Relaxed structures from a DFT study of Si on S's site in HfS2 (P-3m1)

They can include metastable forms and reference structures, such as a clean host or a free molecule. Learned potentials proposed many of the starting structures, and made any amorphous part.

A periodic cell (Hf18S35Si, charge +2), relaxed in HSE06:
54
Lattice="10.8913 0 0 5.4457 9.4321 0 0 0 11.7602" pbc="T T T"
Hf 7.269 6.286 0.033
Hf 10.912 6.276 0.044
Hf 12.757 9.408 0.024
Hf 5.434 3.122 0.084
Hf 3.664 6.274 0.099
Hf 5.546 9.269 0.152
S 9.144 5.127 1.431
S 3.524 1.968 1.542
S 7.307 2.099 1.463
S 5.473 5.191 1.5
S 12.733 5.209 1.457
S 10.944 8.355 1.454
S 14.557 8.377 1.534
S 7.496 8.145 1.558
Si 1.32 1.522 2.001
S 1.653 1.193 4.19
S 5.377 1.131 4.363
S 8.994 1.136 4.367
S 3.564 4.243 4.401
S 7.189 4.249 4.416
S 10.803 4.246 4.39
S 5.376 7.381 4.388
S 9.007 7.37 4.379
S 12.637 7.386 4.386
Hf 3.64 0.018 5.786
Hf 10.736 0.027 5.82
Hf 7.193 0.068 5.783
Hf 7.189 6.343 5.847
Hf 10.813 6.333 5.802
Hf 14.456 6.342 5.809
Hf 5.381 3.209 5.858
Hf 8.991 3.211 5.867
Hf 12.623 3.285 5.858
S 3.51 2.11 7.208
S 10.851 2.123 7.234
S 7.191 8.523 7.183
S 10.809 8.456 7.235
S 7.186 2.13 7.279
S 5.367 5.306 7.285
S 9.01 5.308 7.286
S 12.63 5.317 7.277
S 14.435 8.451 7.256
S 7.167 4.136 10.306
S 3.72 4.197 10.334
S 9.111 7.265 10.304
S 1.789 1.023 10.446
S 5.467 1.035 10.375
S 10.889 4.128 10.352
S 5.497 7.306 10.39
S 12.777 7.318 10.368
S 9.258 1.03 10.514
Hf 1.885 3.263 11.638
Hf 8.905 3.223 11.651
Hf 9.124 9.329 11.714

A periodic cell (Hf18S35Si, net moment 2 μB), relaxed in HSE06:
54
Lattice="10.8913 0 0 5.4457 9.4321 0 0 0 11.7602" pbc="T T T"
Hf 5.453 3.139 0.042
Hf 12.705 3.148 0.015
Hf 3.639 6.278 0.029
Hf 7.279 6.288 0.015
Hf 10.893 6.303 0.021
Hf 9.089 9.423 0.019
S 7.299 2.096 1.446
S 9.093 5.271 1.45
S 7.302 8.368 1.445
S 10.919 8.398 1.446
S 14.535 8.392 1.434
S 3.629 2.089 1.456
S 5.462 5.24 1.456
S 12.709 5.25 1.45
Si 10.866 2.038 1.708
S 1.789 1.07 4.415
S 5.442 1.069 4.41
S 9.097 1.072 4.409
S 3.626 4.2 4.432
S 7.257 4.199 4.432
S 10.889 4.18 4.417
S 5.442 7.345 4.434
S 9.064 7.341 4.412
S 12.712 7.339 4.412
Hf 3.632 0.009 5.831
Hf 7.255 0.009 5.826
Hf 10.887 6.3 5.834
Hf 10.888 0.003 5.874
Hf 5.44 3.156 5.86
Hf 9.069 3.158 5.872
Hf 12.707 3.157 5.876
Hf 7.258 6.295 5.857
Hf 14.52 6.293 5.861
S 3.628 2.091 7.285
S 7.256 2.091 7.281
S 10.888 2.105 7.298
S 5.443 5.248 7.295
S 9.083 5.256 7.286
S 12.691 5.259 7.287
S 7.27 8.398 7.282
S 10.891 8.395 7.263
S 14.502 8.398 7.281
S 1.828 1.056 10.349
S 5.459 1.063 10.345
S 7.249 4.201 10.339
S 10.91 4.201 10.341
S 5.464 7.295 10.326
S 9.092 7.344 10.327
S 12.729 7.337 10.342
S 9.116 1.065 10.36
S 3.633 4.176 10.358
Hf 9.064 3.19 11.739
Hf 5.475 9.368 11.724
Hf 7.275 0.003 11.757

A periodic cell (Hf18S35Si, charge -1, net moment 1 μB), relaxed in HSE06:
54
Lattice="10.8913 0 0 5.4457 9.4321 0 0 0 11.7602" pbc="T T T"
Hf 7.281 0.006 0.015
Hf 9.129 3.145 0.033
Hf 10.89 6.279 0.01
Hf 9.066 9.431 0.012
Hf 12.608 3.089 0.056
S 3.632 2.091 1.438
S 7.263 2.104 1.436
S 5.452 5.239 1.415
S 12.71 5.248 1.431
S 9.077 5.28 1.442
S 7.288 8.356 1.433
S 10.904 8.39 1.433
S 14.536 8.366 1.425
Si 10.869 2.063 1.73
S 1.793 1.068 4.432
S 5.451 1.069 4.415
S 9.11 1.072 4.431
S 3.634 4.205 4.442
S 7.27 4.201 4.438
S 10.896 4.188 4.44
S 9.074 7.344 4.426
S 12.721 7.343 4.424
S 5.451 7.352 4.441
Hf 3.637 0.016 5.837
Hf 7.269 0.015 5.83
Hf 0.004 0.008 5.889
Hf 1.821 3.155 5.883
Hf 5.452 3.157 5.865
Hf 9.078 3.157 5.883
Hf 3.64 6.3 5.873
Hf 7.263 6.297 5.865
Hf 10.898 6.304 5.855
S 3.644 2.098 7.291
S 7.259 2.094 7.29
S 10.895 2.108 7.312
S 5.452 5.247 7.3
S 9.086 5.261 7.296
S 12.709 5.259 7.297
S 7.281 8.394 7.292
S 10.898 8.403 7.275
S 14.508 8.398 7.296
S 1.85 1.033 10.316
S 5.459 1.041 10.332
S 9.074 1.049 10.348
S 3.6 4.163 10.338
S 7.277 4.181 10.329
S 10.897 4.224 10.316
S 5.457 7.331 10.313
S 9.093 7.345 10.316
S 12.709 7.348 10.328
Hf 5.438 3.144 11.741
Hf 3.631 6.267 11.732
Hf 7.27 6.281 11.725
Hf 0.022 0.017 11.759

A periodic cell (Hf18S35Si, charge -2), relaxed in HSE06 with forces of up to 0.10 eV/Å left:
54
Lattice="10.8913 0 0 5.4457 9.4321 0 0 0 11.7602" pbc="T T T"
Hf 3.612 -0.001 0.02
Hf 7.285 0.007 0.018
Hf 10.889 6.262 0.021
Hf 10.895 0.083 0.092
Hf 9.157 3.1 0.105
Hf 12.619 3.09 0.101
S 3.682 2.084 1.431
S 7.216 2.092 1.436
S 5.454 5.242 1.395
S 9.063 5.288 1.445
S 12.724 5.281 1.434
S 7.296 8.336 1.44
S 14.503 8.339 1.435
S 10.899 8.382 1.435
Si 10.897 2.091 1.696
S 1.783 1.074 4.424
S 5.446 1.073 4.41
S 9.121 1.076 4.427
S 3.632 4.206 4.442
S 7.271 4.206 4.442
S 10.894 4.184 4.433
S 5.449 7.348 4.444
S 9.07 7.338 4.42
S 12.724 7.337 4.417
Hf 3.628 0.013 5.82
Hf 7.274 0.014 5.81
Hf 10.899 6.299 5.846
Hf 0.009 0.007 5.888
Hf 5.45 3.159 5.863
Hf 9.082 3.156 5.881
Hf 12.707 3.154 5.878
Hf 3.638 6.298 5.877
Hf 7.264 6.302 5.87
S 3.642 2.093 7.28
S 7.257 2.09 7.278
S 10.897 2.107 7.312
S 5.453 5.249 7.301
S 9.088 5.262 7.294
S 12.704 5.259 7.294
S 7.284 8.394 7.294
S 10.896 8.403 7.256
S 14.505 8.397 7.288
S 1.843 1.033 10.344
S 5.449 1.022 10.32
S 9.062 1.039 10.348
S 3.615 4.178 10.325
S 7.3 4.17 10.326
S 10.896 4.21 10.343
S 9.096 7.34 10.311
S 12.689 7.345 10.319
S 5.452 7.369 10.325
Hf 5.448 3.15 11.706
Hf 3.64 6.279 11.703
Hf 7.264 6.281 11.693

A periodic cell (Hf18S35Si, charge +1, net moment 1 μB), relaxed in HSE06:
54
Lattice="10.8913 0 0 5.4457 9.4321 0 0 0 11.7602" pbc="T T T"
Hf 10.787 6.243 0.036
Hf 8.97 9.38 0.033
Hf 5.415 3.109 0.061
Hf 8.921 3.124 0.104
Hf 7.182 6.255 0.089
Hf 14.466 6.298 0.058
Hf 16.229 9.32 0.093
S 10.798 8.343 1.447
S 7.082 1.987 1.503
S 3.511 2.07 1.458
S 5.358 5.204 1.491
S 9.002 5.24 1.503
S 12.616 5.175 1.456
S 7.209 8.341 1.504
S 14.33 8.3 1.5
Si 10.2 1.699 2.07
S 9.357 1.207 4.137
S 1.95 1.145 4.383
S 5.54 1.129 4.37
S 3.741 4.247 4.421
S 11.045 4.242 4.378
S 7.364 4.257 4.391
S 5.561 7.375 4.391
S 9.179 7.387 4.396
S 12.831 7.365 4.365
Hf 0.179 0.039 5.8
Hf 7.288 0.006 5.757
Hf 3.733 0.063 5.799
Hf 5.563 3.215 5.842
Hf 9.208 3.265 5.806
Hf 3.753 6.34 5.841
Hf 7.366 6.338 5.816
Hf 11.007 6.328 5.788
Hf 1.947 3.216 5.882
S 7.439 2.1 7.163
S 10.968 2.129 7.226
S 9.206 5.302 7.248
S 7.382 8.45 7.249
S 11.035 8.454 7.22
S 14.625 8.522 7.16
S 3.761 2.136 7.273
S 5.563 5.302 7.283
S 12.811 5.323 7.275
S 5.339 1.024 10.344
S 3.577 4.171 10.303
S 8.974 7.289 10.347
S 12.62 7.272 10.339
S 9.038 1.04 10.438
S 7.164 4.157 10.398
S 5.356 7.282 10.391
S 1.637 1.04 10.468
S 10.78 4.06 10.469
Hf 1.918 3.219 11.707
Hf 12.579 9.367 11.728

A periodic cell (Hf18S35Si, charge +4), relaxed in DD-RSH-CAM:
54
Lattice="10.8913 0 0 5.4457 9.4321 0 0 0 11.7602" pbc="T T T"
Hf 10.874 6.278 0.005
Hf 9.058 9.426 0.001
Hf 5.443 3.161 0.059
Hf 3.639 6.285 0.066
Hf 7.29 6.309 0.12
S 3.578 2.128 1.417
S 9.097 5.119 1.42
S 12.709 5.183 1.417
S 10.911 8.399 1.376
S 7.163 8.467 1.417
S 7.319 1.987 1.485
S 5.434 5.235 1.489
S 14.458 8.493 1.483
Si 9.343 1.201 2.103
S 9.181 1.092 4.236
S 1.87 1.082 4.349
S 5.523 1.074 4.345
S 10.967 4.189 4.35
S 9.142 7.357 4.338
S 12.784 7.361 4.345
S 3.702 4.212 4.384
S 7.334 4.206 4.367
S 5.517 7.363 4.362
Hf 3.697 0.036 5.746
Hf 10.97 6.297 5.741
Hf 1.898 3.169 5.832
Hf 5.51 3.164 5.824
Hf 3.701 6.306 5.819
Hf 7.324 6.304 5.764
Hf 12.661 9.389 5.837
Hf 9.156 3.28 5.859
Hf 5.624 9.403 5.855
S 3.702 2.095 7.249
S 7.383 2.081 7.19
S 10.925 2.094 7.213
S 5.524 5.265 7.249
S 9.156 5.301 7.25
S 12.761 5.273 7.242
S 10.931 8.386 7.236
S 14.588 8.471 7.184
S 7.371 8.394 7.251
S 9.072 1.05 10.282
S 1.765 1.102 10.332
S 5.389 1.121 10.294
S 10.908 4.123 10.335
S 7.186 4.217 10.311
S 3.735 4.257 10.292
S 5.427 7.259 10.312
S 12.739 7.255 10.296
S 9.041 7.316 10.357
Hf 12.601 9.375 11.526
Hf 8.985 3.212 11.558
Hf 2.004 3.257 11.605
Hf 5.459 9.325 11.55

A periodic cell (Hf18S35Si, charge +3, net moment 1 μB), relaxed in DD-RSH-CAM:
54
Lattice="10.8913 0 0 5.4457 9.4321 0 0 0 11.7602" pbc="T T T"
Hf 10.862 6.274 0.05
Hf 9.037 9.427 0.041
Hf 5.454 3.172 0.093
Hf 3.649 6.3 0.093
Hf 7.259 6.298 0.143
S 10.879 8.389 1.426
S 3.578 2.119 1.464
S 9.075 5.149 1.476
S 5.424 5.238 1.547
S 12.695 5.2 1.462
S 7.167 8.448 1.473
S 14.4 8.471 1.548
S 7.259 1.959 1.55
Si 9.355 1.216 2.072
S 9.207 1.119 4.24
S 1.894 1.107 4.388
S 5.53 1.1 4.385
S 3.714 4.233 4.425
S 7.345 4.231 4.399
S 10.987 4.217 4.385
S 5.53 7.375 4.398
S 9.156 7.374 4.381
S 12.798 7.371 4.381
Hf 3.713 0.05 5.792
Hf 7.339 6.324 5.806
Hf 10.984 6.319 5.787
Hf 12.689 9.414 5.848
Hf 1.909 3.194 5.873
Hf 5.528 3.192 5.861
Hf 9.171 3.291 5.872
Hf 3.715 6.327 5.859
Hf 5.629 9.427 5.869
S 7.402 2.098 7.214
S 10.933 2.111 7.241
S 14.603 8.494 7.213
S 3.718 2.118 7.282
S 5.538 5.289 7.287
S 9.171 5.31 7.28
S 12.776 5.295 7.284
S 7.373 8.418 7.281
S 10.962 8.414 7.266
S 5.374 1.113 10.326
S 3.722 4.254 10.313
S 12.715 7.258 10.326
S 9.055 1.05 10.358
S 1.734 1.107 10.4
S 10.889 4.107 10.406
S 7.2 4.21 10.36
S 5.425 7.284 10.354
S 9.031 7.319 10.385
Hf 5.439 9.327 11.648
Hf 12.576 9.367 11.581
Hf 8.976 3.205 11.663
Hf 2.023 3.275 11.666

A periodic cell (Hf18S35Si, charge +2), relaxed in DD-RSH-CAM:
54
Lattice="10.8913 0 0 5.4457 9.4321 0 0 0 11.7602" pbc="T T T"
Hf 7.271 6.295 0.039
Hf 10.911 6.277 0.048
Hf 12.758 9.406 0.025
Hf 5.432 3.124 0.086
Hf 3.654 6.279 0.102
Hf 5.543 9.261 0.143
S 9.145 5.132 1.435
S 3.525 1.973 1.549
S 7.31 2.099 1.462
S 5.47 5.197 1.5
S 12.73 5.206 1.459
S 10.944 8.358 1.452
S 14.558 8.385 1.537
S 7.496 8.155 1.568
Si 1.331 1.507 2.012
S 1.656 1.186 4.198
S 5.379 1.13 4.364
S 8.993 1.13 4.368
S 3.564 4.242 4.396
S 7.188 4.247 4.419
S 10.806 4.246 4.389
S 5.377 7.38 4.386
S 9.005 7.367 4.378
S 12.639 7.381 4.378
Hf 3.645 0.013 5.787
Hf 10.735 0.021 5.821
Hf 7.192 0.058 5.779
Hf 7.187 6.343 5.846
Hf 10.816 6.336 5.797
Hf 14.456 6.341 5.803
Hf 5.377 3.208 5.857
Hf 8.995 3.207 5.864
Hf 12.626 3.287 5.858
S 3.509 2.105 7.203
S 10.856 2.119 7.229
S 7.194 8.524 7.178
S 10.81 8.453 7.236
S 7.186 2.124 7.269
S 5.364 5.306 7.28
S 9.014 5.308 7.277
S 12.631 5.32 7.272
S 14.435 8.446 7.253
S 7.16 4.147 10.31
S 3.721 4.201 10.337
S 9.114 7.272 10.312
S 1.788 1.022 10.447
S 5.467 1.038 10.38
S 10.891 4.13 10.358
S 5.492 7.302 10.388
S 12.768 7.319 10.367
S 9.258 1.035 10.517
Hf 1.889 3.26 11.636
Hf 8.899 3.233 11.65
Hf 9.124 9.335 11.718

A periodic cell (Hf18S35Si, net moment 2 μB), relaxed in DD-RSH-CAM:
54
Lattice="10.8913 0 0 5.4457 9.4321 0 0 0 11.7602" pbc="T T T"
Hf 5.452 3.138 0.042
Hf 12.705 3.149 0.012
Hf 3.637 6.28 0.03
Hf 7.278 6.289 0.015
Hf 10.894 6.3 0.022
Hf 9.087 9.423 0.02
S 7.302 2.095 1.448
S 7.3 8.37 1.449
S 10.92 8.398 1.447
S 14.538 8.395 1.438
S 3.627 2.089 1.46
S 5.461 5.24 1.459
S 12.71 5.248 1.455
S 9.093 5.27 1.453
Si 10.869 2.041 1.722
S 1.788 1.07 4.411
S 5.441 1.069 4.407
S 9.099 1.072 4.406
S 3.625 4.2 4.431
S 7.258 4.199 4.43
S 10.889 4.179 4.414
S 5.442 7.346 4.431
S 9.064 7.341 4.409
S 12.712 7.339 4.408
Hf 3.63 0.009 5.83
Hf 7.256 0.009 5.825
Hf 10.888 6.299 5.833
Hf 10.889 0.004 5.876
Hf 5.441 3.155 5.861
Hf 9.07 3.157 5.874
Hf 12.706 3.156 5.878
Hf 7.258 6.296 5.857
Hf 14.52 6.294 5.861
S 3.629 2.091 7.289
S 7.257 2.091 7.285
S 10.888 2.105 7.304
S 5.443 5.248 7.298
S 9.083 5.257 7.289
S 12.692 5.258 7.29
S 7.271 8.398 7.287
S 10.891 8.396 7.264
S 14.503 8.399 7.285
S 1.829 1.057 10.343
S 5.459 1.061 10.342
S 7.247 4.201 10.335
S 10.91 4.201 10.334
S 5.463 7.295 10.321
S 9.093 7.343 10.325
S 12.727 7.336 10.337
S 9.115 1.065 10.354
S 3.633 4.177 10.355
Hf 9.062 3.191 11.734
Hf 5.475 9.367 11.718
Hf 7.277 0.002 11.755

A periodic cell (Hf18S35Si, charge -1, net moment 1 μB), relaxed in DD-RSH-CAM:
54
Lattice="10.8913 0 0 5.4457 9.4321 0 0 0 11.7602" pbc="T T T"
Hf 7.28 0.004 0.014
Hf 9.126 3.146 0.028
Hf 10.891 6.277 0.01
Hf 9.066 9.431 0.013
Hf 12.612 3.092 0.055
S 3.633 2.092 1.441
S 7.266 2.103 1.439
S 5.45 5.238 1.417
S 12.712 5.249 1.436
S 9.075 5.28 1.444
S 7.286 8.357 1.436
S 10.904 8.389 1.437
S 14.538 8.37 1.428
Si 10.872 2.065 1.742
S 1.791 1.069 4.428
S 5.45 1.069 4.412
S 9.113 1.073 4.427
S 3.632 4.204 4.439
S 7.271 4.201 4.437
S 10.896 4.187 4.436
S 9.075 7.343 4.422
S 12.721 7.342 4.42
S 5.45 7.353 4.44
Hf 3.635 0.016 5.836
Hf 7.27 0.015 5.828
Hf 0.005 0.008 5.892
Hf 5.451 3.157 5.865
Hf 9.081 3.157 5.886
Hf 12.711 3.154 5.885
Hf 3.639 6.3 5.874
Hf 7.264 6.299 5.865
Hf 10.899 6.303 5.854
S 3.644 2.097 7.295
S 7.259 2.094 7.292
S 10.896 2.108 7.319
S 5.453 5.248 7.303
S 9.086 5.262 7.301
S 12.708 5.259 7.301
S 7.282 8.394 7.298
S 10.898 8.403 7.276
S 14.507 8.398 7.299
S 1.851 1.035 10.313
S 5.457 1.04 10.329
S 9.071 1.047 10.343
S 3.6 4.163 10.335
S 7.276 4.18 10.323
S 10.898 4.224 10.312
S 5.456 7.33 10.305
S 9.093 7.343 10.314
S 12.708 7.346 10.324
Hf 5.439 3.143 11.742
Hf 3.631 6.269 11.732
Hf 7.268 6.28 11.725
Hf 0.021 0.013 11.752

A periodic cell (Hf18S35Si, charge -2), relaxed in DD-RSH-CAM:
54
Lattice="10.8913 0 0 5.4457 9.4321 0 0 0 11.7602" pbc="T T T"
Hf 3.612 0.003 0.021
Hf 7.285 0.007 0.018
Hf 10.892 6.261 0.021
Hf 10.896 0.076 0.086
Hf 9.15 3.103 0.101
Hf 12.627 3.093 0.097
S 3.682 2.085 1.437
S 7.215 2.092 1.44
S 5.452 5.24 1.397
S 9.062 5.289 1.448
S 12.726 5.28 1.439
S 7.296 8.337 1.443
S 14.504 8.339 1.438
S 10.898 8.382 1.439
Si 10.899 2.092 1.708
S 1.78 1.075 4.42
S 5.446 1.073 4.404
S 9.125 1.078 4.422
S 3.631 4.206 4.44
S 7.272 4.205 4.441
S 10.895 4.184 4.43
S 9.07 7.338 4.415
S 12.724 7.337 4.412
S 5.449 7.35 4.442
Hf 3.627 0.014 5.818
Hf 7.275 0.015 5.806
Hf 10.899 6.299 5.845
Hf 0.008 0.009 5.892
Hf 5.449 3.158 5.863
Hf 9.084 3.155 5.884
Hf 12.705 3.152 5.88
Hf 3.638 6.3 5.878
Hf 7.265 6.302 5.871
S 3.642 2.092 7.284
S 7.257 2.089 7.281
S 10.897 2.107 7.321
S 5.453 5.248 7.305
S 9.089 5.263 7.299
S 12.704 5.258 7.298
S 7.285 8.395 7.298
S 10.897 8.404 7.258
S 14.503 8.398 7.293
S 1.841 1.035 10.338
S 5.45 1.021 10.316
S 9.063 1.039 10.344
S 3.615 4.178 10.319
S 7.298 4.168 10.321
S 10.897 4.207 10.341
S 9.097 7.341 10.311
S 12.689 7.345 10.315
S 5.45 7.369 10.318
Hf 5.446 3.148 11.705
Hf 3.639 6.279 11.702
Hf 7.262 6.281 11.692

A periodic cell (Hf18S35Si, charge +1, net moment 1 μB), relaxed in DD-RSH-CAM:
54
Lattice="10.8913 0 0 5.4457 9.4321 0 0 0 11.7602" pbc="T T T"
Hf 10.788 6.243 0.035
Hf 8.97 9.382 0.032
Hf 5.417 3.107 0.062
Hf 8.92 3.126 0.096
Hf 7.183 6.255 0.09
Hf 14.466 6.299 0.059
Hf 16.23 9.319 0.084
S 10.799 8.344 1.45
S 7.086 1.987 1.507
S 3.509 2.071 1.461
S 5.358 5.203 1.495
S 9.004 5.237 1.506
S 12.616 5.172 1.459
S 7.207 8.345 1.507
S 14.331 8.303 1.503
Si 10.189 1.692 2.08
S 9.351 1.204 4.143
S 1.947 1.145 4.379
S 5.541 1.128 4.366
S 3.741 4.246 4.419
S 11.045 4.239 4.375
S 7.365 4.256 4.388
S 5.56 7.377 4.388
S 9.178 7.388 4.391
S 12.831 7.366 4.361
Hf 0.178 0.04 5.803
Hf 7.288 0.007 5.76
Hf 3.732 0.064 5.798
Hf 5.564 3.213 5.843
Hf 9.208 3.263 5.811
Hf 3.753 6.342 5.842
Hf 7.367 6.338 5.815
Hf 11.008 6.328 5.786
Hf 1.947 3.214 5.885
S 7.438 2.1 7.17
S 10.969 2.129 7.234
S 11.035 8.453 7.223
S 14.624 8.522 7.167
S 3.761 2.135 7.279
S 5.563 5.302 7.286
S 9.207 5.303 7.252
S 12.81 5.323 7.279
S 7.383 8.45 7.253
S 5.339 1.024 10.338
S 3.58 4.172 10.301
S 8.974 7.29 10.343
S 12.62 7.274 10.334
S 9.038 1.041 10.429
S 7.164 4.157 10.394
S 5.357 7.282 10.386
S 1.638 1.04 10.459
S 10.781 4.062 10.461
Hf 1.919 3.219 11.703
Hf 12.58 9.368 11.726
